DFT results

Formula, Symmetry, System, measured, Functional, Remark, Result
Cd2GePbP4, I-4, -, -, r²SCAN, -, mean atomic volume 25 Å³/atom
orthorhombic La3TiO4Cl5, "Pnma, no. 62", ε_biax = -1% in the (100) plane, -, r²SCAN+D3(BJ), -, calculated minimum direct energy gap 3.997 eV
trigonal Sn2TiS4Se2, "P3m1, no. 156", -, -, r²SCAN+D3(BJ), -, harmonic mean of the directional hole effective masses 0.525 m_0
monoclinic RbAg3S2, "C2/m, no. 12", -, volume 23.08 Å³/atom (diffraction), AM05, -, mean atomic volume 23 Å³/atom
Pt2NiAgCo8, P2/m, -2% uniaxial strain along [010], -, HSE, -, density of electronic states g(E) within roughly 0.4 eV on either side of the Fermi level 0.255 states/eV per atom; spin polarization around the Fermi energy -38.55 %; largest local spin magnetic moment μ_spin 2.236 μB
trigonal HfPtS3Te, "P3m1, no. 156", under uniaxial strain of +4.5% in the [0001] direction, -, rev-vdW-DF2, doubtful: the gap is so narrow that the bands may be inverted, harmonic mean of the directional hole effective masses 2.789 m_0
hexagonal TaWIr6, "P-6m2, no. 187", -, -, SevenNet-0 (machine-learned potential), -, mean atomic volume 15 Å³/atom
orthorhombic FeMn2Si2, "Immm, no. 71", -, -, SevenNet-0 (machine-learned potential), doubtful: it relaxed to a cell whose proportions differ from the given one's by over 8%; without LO-TO splitting, highest Γ-point phonon frequency 502 cm⁻¹
rhombohedral ordered Pd4Ga3Sn0.5Ge0.5, "R3, no. 146", ε_biax = +1% in the (0001) plane, -, BEEF-vdW, -, mean atomic volume 16 Å³/atom
tetragonal YTi2Co3, "P4/mmm, no. 123", -, -, GGA-PBEsol, -, mean atomic volume 14 Å³/atom
orthorhombic Ca4ZnCu5Ga2, "Amm2, no. 38", -, -, HISS, -, density of electronic states g(E) within roughly 0.4 eV on either side of the Fermi level 0.315 states/eV per atom
cubic Co7Cu, "Fm-3m, no. 225", -, -, MACE-MPA-0 (machine-learned potential), -, mean atomic volume 11 Å³/atom
monoclinic Ga2Al4P3As3, "Pm, no. 6", -, -, GGA-PBEsol, -, effective mass of electrons 0.33 m_0
orthorhombic W2MoCo3, "Pmm2, no. 25", ε_biax = +1.2% in the (010) plane, -, r²SCAN, -, mean atomic volume 13 Å³/atom
Rh10SnGe5, Pm, -1.5% biaxial strain in the (001) plane, -, HSE, -, density of electronic states g(E) within roughly 0.4 eV on either side of the Fermi level 0.378 states/eV per atom
SnGeTe3, P-31m, -, -, HSE, doubtful: it includes the strain energy of another functional's geometry, E_form -0.1 eV per atom
tetragonal TaFe6Ga, "P4/mmm, no. 123", under uniaxial strain of +1.5% in the [001] direction, -, GGA-PBEsol, -, calculated E_g 0.0 eV
CuMg2GaTe4, I-42m, -, -, r²SCAN, -, harmonic mean of the directional hole effective masses 0.410 m_0
hexagonal FeSn (iron monostannide), "P6/mmm, no. 191", -, -, GGA-PBEsol, -, magnetic moment per atom 0.8 Bohr magnetons per atom
tetragonal URuGa5, "P4/mmm, no. 123", -, -, r²SCAN, "not the ground state; doubtful: the run may have ended in a false, metastable or unconverged electronic or spin state", magnetic moment per atom 0.3 Bohr magnetons per atom
tetragonal PtAgRu6, "P4/mmm, no. 123", -, -, r²SCAN, -, mean atomic volume 14 Å³/atom
trigonal Sc2CI2, "P-3m1, no. 164", ε_biax = -0.5% in the (0001) plane, -, M06-SX, -, calculated minimum direct energy gap 2.171 eV
orthorhombic MgZr6Al, "Cmmm, no. 65", Cmmm ordering, -, EAM (force field), -, bulk elastic modulus 95 GPa
Ni4Ga3Ge, R3, -, -, optPBE-vdW, -, density of electronic states g(E) within roughly 0.2 eV on either side of the Fermi level 0.243 states/eV per atom
monoclinic Pb3SnSe4, "C2/m, no. 12", at a pressure of 2 GPa, -, vdW-DF-cx, -, mean atomic volume 28 Å³/atom
rhombohedral ordered Ba0.5Ca0.5Zn, "R3m, no. 160", -, -, PET-MAD-S 1.6 (machine-learned potential), -, bulk elastic modulus 18 GPa
Al2Si4S11, P-1, -, -, rev-vdW-DF2, -, mean atomic volume 24 Å³/atom
tetragonal MnAu4Mg3, "I4/mmm, no. 139", -, -, r²SCAN, -, density of electronic states g(E) within roughly 0.2 eV on either side of the Fermi level 0.289 states/eV per atom; spin polarization around the Fermi energy -3.10 %; largest local spin magnetic moment μ_spin 4.194 μB
trigonal ordered In0.875Ga0.125Se0.5S0.5, "P3m1, no. 156", ε_biax = -3% in the (0001) plane, -, r²SCAN+D3(BJ), -, effective mass of electrons 0.20 m_0
tetragonal ordered CsSrP0.5As0.5, "P4mm, no. 99", -, -, r²SCAN, -, E_form -1.0 eV per atom
FeNi2Co2Pt4, Cm, -, -, r²SCAN, -, E_form -0.2 eV per atom
TaVNi8, Pmmm, -, -, r²SCAN, -, E_form -0.1 eV per atom